DFT results

When a 2D sheet of rhombohedral InS [R3m] (1-layer-thick film) is calculated with HSE06@PBE, the computed smallest direct gap is 2.717 eV. As measured, bulk InS (β, orthorhombic) has a smallest direct gap of 2.58 eV.
We ran r2SCAN on the (110) surface of CsCl-type GdCd [Pm-3m] (5.3 Å film) and found that its largest spin moment on one atom is 7.403 μB.
When orthorhombic GeSiO4 (010) [Cmmm] (9.2 Å thick) is calculated with HSE06@PBE, the electron affinity is 4.98 eV.
When the neutral sulfur self-interstitial (S_i) in trigonal In2Ga2S3Se [P3m1] (32-atom supercell, referenced to the pure elements) is calculated with SevenNet-l3i5+D3(BJ) (machine-learned potential), the defect formation energy is 0.83 eV.
We ran MACE-MPA-0+D3(BJ) (machine-learned potential) on a sheet of Ga6Se3TeS2 and found that its highest zone-centre vibration of the computed cell is 296.2 cm⁻¹.
We ran r2SCAN on tetragonal SrTiO3 (100) [I4/mcm] (8.2 Å thick) and found that its electron affinity is 3.57 eV. As measured, SrTiO3 (Pm-3m) has an electron affinity of 3.9 eV.
When MnP-type VAs (100) (11.7 Å thick) is calculated with MACE-MPA-0 (machine-learned potential), the surface energy is 1.99 J/m².
When tetragonal Fe2CoPd [P4/mmm] is calculated with EAM (force field), the bulk modulus is 159 GPa.
When a sheet of NbSnS2Se2 [Cm] (1 layer) is calculated with rev-vdW-DF2, the cleavage energy is 0.37 J/m².
We ran PBEsol on the (010) face of demicheleite-(I) (BiSI) (4.2 Å thick) and found that its ionization potential is 6.44 eV. Measurements on BiSI (Pnma) find an ionisation energy of 6.1 eV (approximate, BiOI contamination on sample surface).
We ran PBE on a neutral hafnium-site vacancy (VHf) in a sheet of HfS2 (36 atoms per supercell) and found that its work function is 6.39 eV.
We ran B3LYP on half-Heusler ScNiSb [F-43m] and found that its computed widest gap near the Fermi level is 0.911 eV and its computed gap between filled and empty levels is 0.911 eV. In the lab, ScNiSb (F-43m) shows a band gap of 0.38 eV (Arrhenius fit of resistivity).
When tetragonal RbAlHf2S6 [P4/mmm] is calculated with HSE06@PBE, the computed band gap is 1.27 eV.
We ran vdW-DF-cx on orthorhombic FeCo4 (001) [Immm] (12.6 Å thick) (remark: doubtful: it includes the strain energy of another functional's geometry) and found that its surface energy is 3.22 J/m².
When a neutral Ag vacancy in KMo2AgC2 [P-6m2] (24-atom cell, from the pure elements) is calculated with PBE, the defect formation energy is 1.35 eV.
When monoclinic Sn2SiGeO8 [Pm] is calculated with r2SCAN, the hole mass (harmonic mean over directions) is 1.606 m_e.
We ran PBE on indium at the silver position (InAg) (3-fold site) in trigonal Ag5Pb2O6 [P-31m] (sublattice concentration 1/10) (remark: doubtful: it includes the strain energy of another functional's geometry) and found that its substitution energy is -1.44 eV.
We ran PBEsol on tetragonal BaCr2As2 (101) [I4/mmm] (11.8 Å thick) (remark: not the ground state) and found that its net moment is 1.11 μB per atom.
We ran MACE-MPA-0 (machine-learned potential) on orthorhombic K3Ag6NbP2S12 [I222] and found that its bulk modulus is 32 GPa.
When Mg substituting for Li in Na3LiI4 [P-43m] (1 in 4) is calculated with PBEsol (remark: doubtful: the moment doesn't fit the electron count, so bands are partly filled on this k-mesh), the computed widest gap near the Fermi level is 3.343 eV and the computed gap between filled and empty levels is 0.000 eV.
We ran HSE06 on rhombohedral Al5P2As3 (11-20) [R3m] (5.9 Å thick) and found that its computed smallest direct gap is 1.025 eV.
We ran PET-OMat-S (machine-learned potential) on the (100) surface of HfZrSe4 [I-4m2] (5.3 Å film) and found that its surface energy is 0.13 J/m².
We ran r2SCAN+rVV10 on the (11-20) surface of Al3As2Sb [P3m1] (10.3 Å film) and found that its ionization potential is 5.29 eV.
When rhombohedral Al3InS6 [R3] is calculated with PBEsol, the volume is 18.2 Å³ per atom.